formula, symmetry, system, method, remark, result, experiment
monoclinic strontium iron niobate (Sr2FeNbO6), #14, -, HSE06, not the ground state, computed widest gap near the Fermi level 2.726 eV; computed gap between filled and empty levels 2.726 eV; largest spin moment on one atom 4.233 μB, "Sr2FeNbO6 (cubic double perovskite, Fm-3m): band gap 2.06 eV"
cubic IK2LaO6, #225, -, HSE06, -, computed widest gap near the Fermi level 4.500 eV; computed gap between filled and empty levels 4.500 eV, -
trigonal Fe2K3NaO8, #164, -, PBEsol+U, -, computed widest gap near the Fermi level 1.462 eV; computed gap between filled and empty levels 1.462 eV, -
TlI-type thallium bromide, -, "neutral Br vacancy (V_Br), 24-atom supercell", r2SCAN+rVV10, -, computed widest gap near the Fermi level 1.692 eV; computed gap between filled and empty levels 0.016 eV, undoped TlBr (Pm-3m): band gap 2.68 eV
rhombohedral ClCsHRb, #160, -, GGA-PBEsol, -, computed widest gap near the Fermi level 3.127 eV; computed gap between filled and empty levels 3.127 eV, -
trigonal Ba3O9PbTi2, #164, -, PBEsol0, -, computed widest gap near the Fermi level 4.211 eV; computed gap between filled and empty levels 4.211 eV, -
ilmenite cadmium metastannate, #148, "Hg-for-Cd substitution (Hg_Cd), on 1 of 8 sublattice sites", HSE06, -, computed widest gap near the Fermi level 2.555 eV; computed gap between filled and empty levels 2.555 eV, "undoped CdSnO3 (ilmenite, R-3): band gap 3.07 eV"
orthorhombic AlAs3Ga6P4, #44, "Sn-for-P substitution (Sn_P) (site 2 of 4), on 1 of 8 sublattice sites", HSE06, -, computed widest gap near the Fermi level 1.093 eV; computed gap between filled and empty levels 0.000 eV, -
rhombohedral F3SeSr3, #148, "neutral F vacancy (V_F), 28-atom supercell", DD-RSH-CAM, -, computed widest gap near the Fermi level 1.961 eV; computed gap between filled and empty levels 1.565 eV; net spin moment of the cell 1 μB; largest spin moment on one atom 0.021 μB, -
tetragonal Al2GeTe, #122, "Se-for-Te substitution (Se_Te), on 1 of 10 sublattice sites", HISS, -, computed widest gap near the Fermi level 1.872 eV; computed gap between filled and empty levels 1.872 eV, -
orthorhombic MgO2Zn, #26, "neutral Mg self-interstitial (Mg_i), 32-atom supercell", mBJ, -, computed widest gap near the Fermi level 2.560 eV; computed gap between filled and empty levels 2.560 eV, "MgO2Zn (alloy, P63mc): band gap 4.5 eV (film)"
tetragonal titanium disulfide (TiS2), #141, "Te-for-Ti substitution (Te_Ti), on 1 of 8 sublattice sites", HSE06, -, computed widest gap near the Fermi level 0.428 eV; computed gap between filled and empty levels 0.428 eV, "undoped TiS2 (C6, P-3m1): optical gap 0.7 eV (298 K, Ti1+xS2, x near 0)"
tetragonal Ba3ClInSe4, #140, -, BLYP, -, computed widest gap near the Fermi level 2.458 eV; computed gap between filled and empty levels 2.458 eV, -
tetragonal C2SiTi, #115, -, N12, -, computed widest gap near the Fermi level 0.524 eV; computed gap between filled and empty levels 0.524 eV, -
spinel nickel germanate, -, "Rh-for-Ge substitution (Rh_Ge), on 1 of 4 sublattice sites", r2SCAN+rVV10, -, computed widest gap near the Fermi level 0.346 eV; computed gap between filled and empty levels 0.175 eV, -
CoITe, -, "neutral Co vacancy (V_Co) in a sheet, 36-atom supercell", HISS, "doubtful: the cells may be in different spin or electronic states, so their differences needn't come from the stated change", computed widest gap near the Fermi level 0.677 eV; computed gap between filled and empty levels 0.677 eV; largest spin moment on one atom 0.974 μB, -
Sn2Ge2SSe7, P3m1, "neutral Se vacancy (site 6 of 7), 36-atom cell", HSE06+D3(BJ), -, computed widest gap near the Fermi level 0.384 eV; computed gap between filled and empty levels 0.384 eV, -
BaSe3, Cmcm, "As substituting for Se (5-fold site), 1 in 24", HSE06, -, computed widest gap near the Fermi level 0.950 eV; computed gap between filled and empty levels 0.950 eV; net spin moment of the cell 1 μB; largest spin moment on one atom 0.318 μB, "undoped BaSe3 (P-421m): band gap 1.6 eV (powder, optical absorption edge)"
Pt2CuS4, P2/m, "Pd substituting for Cu, 1 in 4", HSE06, -, computed widest gap near the Fermi level 0.340 eV; computed gap between filled and empty levels 0.000 eV, -
cubic indium oxide, -, "Be-for-In substitution (Be_In) (site 2 of 2), on 1 of 16 sublattice sites", r2SCAN+D3(BJ)-ATM, -, computed widest gap near the Fermi level 1.481 eV; computed gap between filled and empty levels 0.000 eV, "undoped In2O3 (cubic, Ia-3): band gap 2.6 eV (indirect, forbidden)"
tetragonal CdPb6Te7, #139, "neutral Pb vacancy (V_Pb) (site 3 of 3), 28-atom supercell", HSE06, doubtful, computed widest gap near the Fermi level 0.826 eV; net spin moment of the cell 0.251 μB; largest spin moment on one atom 0.103 μB, -
ZnIn2SnP4, I-42m, "Ti substituting for In, 1 in 8", HSE06, doubtful, computed widest gap near the Fermi level 1.453 eV, -
InGa6As4Sb3, P1, -, PBE0+SOC, -, computed widest gap near the Fermi level 0.953 eV; computed gap between filled and empty levels 0.953 eV, -
monoclinic Cl2Hg2P, #12, "Cu-for-Hg substitution (Cu_Hg) (next to 1 Cl and 1 P), on 1 of 12 sublattice sites", HSE06, doubtful, computed widest gap near the Fermi level 1.517 eV, -